DFT results

AlMo [Cmcm] | HISS (remark: without LO-TO splitting) | highest phonon wavenumber at q = 0 (without LO–TO splitting) 416 cm⁻¹
LaNb$_{2}$O$_{6}$Sr [I-42m] | MACE-MPA-0 (machine-learned potential) (remark: without LO-TO splitting) | highest phonon wavenumber at q = 0 (without LO–TO splitting) 593 cm⁻¹
Br$_{4}$LiSc [P2/m] | HSE06+D3 (remark: without LO-TO splitting) | highest phonon wavenumber at q = 0 (without LO–TO splitting) 323 cm⁻¹
BCuS$_{2}$ [I-42d], +1% strain along [110], no Poisson relaxation | r2SCAN (remark: without LO-TO splitting) | highest phonon wavenumber at q = 0 (without LO–TO splitting) 651 cm⁻¹
NbAu [Pmma], on the lattice of NbPt | HSE06 (remark: without LO-TO splitting) | highest phonon wavenumber at q = 0 (without LO–TO splitting) 236 cm⁻¹
nickel monosilicide (NiSi) [Pmmn] | PET-OMAD-S (machine-learned potential) (remark: without LO-TO splitting) | highest phonon wavenumber at q = 0 (without LO–TO splitting) 419 cm⁻¹; vs experiment: NiSi (Pnma): highest zone-centre phonon = 398 cm⁻¹ (film, Raman scattering at room temperature)
Al4SeS3 [Cm], on the lattice of Ga4SeS3 | HSE06+D3(BJ) (remark: without LO-TO splitting) | highest phonon wavenumber at q = 0 (without LO–TO splitting) 505 cm⁻¹
Mo3Co [Pm-3n], on the lattice of Mo3Al | HSE06 (remark: doubtful; without LO-TO splitting) | highest phonon wavenumber at q = 0 (without LO–TO splitting) 246 cm⁻¹
RaS$_{2}$ [C2/c] | HSE06 (remark: without LO-TO splitting) | highest phonon wavenumber at q = 0 (without LO–TO splitting) 492 cm⁻¹
Au$_{4}$Ba$_{2}$Cd$_{2}$CuZn [C222], at the lattice parameters of Ba$_{2}$Cd$_{2}$Au$_{4}$ZnAg | r2SCAN (remark: without LO-TO splitting) | highest phonon wavenumber at q = 0 (without LO–TO splitting) 131 cm⁻¹
potassium metatantalate (KTaO$_{3}$) [Pm-3m], +1.2% [110]/[001] shear strain | PBEsol (remark: without LO-TO splitting) | highest phonon wavenumber at q = 0 (without LO–TO splitting) 533 cm⁻¹; vs experiment: unstrained KTaO3 (cubic perovskite, Pm-3m): highest zone-centre phonon = 838 cm⁻¹ (295 K, infrared reflectance)
BaCa$_{2}$MgO$_{8}$Si$_{2}$ [P-3] | CAM-B3LYP (remark: without LO-TO splitting) | highest phonon wavenumber at q = 0 (without LO–TO splitting) 1018 cm⁻¹
Al$_{5}$PtRu$_{4}$ [P4/mmm], at the lattice parameters of Co$_{4}$PtAl$_{5}$ | HSE06 (remark: without LO-TO splitting) | highest phonon wavenumber at q = 0 (without LO–TO splitting) 426 cm⁻¹
In2AgZn [Pm] | r2SCAN (remark: without LO-TO splitting) | highest phonon wavenumber at q = 0 (without LO–TO splitting) 170 cm⁻¹
AgCl$_{6}$Ta [R-3], +0.75% (0001) biaxial strain | HSE06 (remark: without LO-TO splitting) | highest phonon wavenumber at q = 0 (without LO–TO splitting) 380 cm⁻¹
NbPd [Pmma], at the lattice parameters of VPd | r2SCAN (remark: without LO-TO splitting) | highest phonon wavenumber at q = 0 (without LO–TO splitting) 302 cm⁻¹
AuCsHgTe$_{2}$ [Cmme] | r2SCAN (remark: without LO-TO splitting) | highest phonon wavenumber at q = 0 (without LO–TO splitting) 193 cm⁻¹
TiAu2Sn [P4/mmm] | HSE06 (remark: without LO-TO splitting) | highest phonon wavenumber at q = 0 (without LO–TO splitting) 225 cm⁻¹
CuGaHg$_{2}$Se$_{4}$ [I-4], +1.5% [110]/[001] shear strain | PBEsol (remark: without LO-TO splitting) | highest phonon wavenumber at q = 0 (without LO–TO splitting) 238 cm⁻¹
As$_{3}$HgMgPSn$_{2}$ [P1] | PBEsol (remark: without LO-TO splitting) | highest phonon wavenumber at q = 0 (without LO–TO splitting) 341 cm⁻¹
Hf$_{2}$S$_{6}$Sn [P-3m1], P = 1.5 GPa | PET-MAD-S 1.6+D3(BJ) (machine-learned potential) (remark: without LO-TO splitting) | highest phonon wavenumber at q = 0 (without LO–TO splitting) 374 cm⁻¹
Ni2CuIn [Fm-3m] | PBEsol (remark: without LO-TO splitting) | highest phonon wavenumber at q = 0 (without LO–TO splitting) 236 cm⁻¹
GaAlNP [Pmc21] | PBEsol (remark: without LO-TO splitting) | highest phonon wavenumber at q = 0 (without LO–TO splitting) 696 cm⁻¹
PtCu3Al4 [P4/mmm] | PBEsol (remark: without LO-TO splitting) | highest phonon wavenumber at q = 0 (without LO–TO splitting) 383 cm⁻¹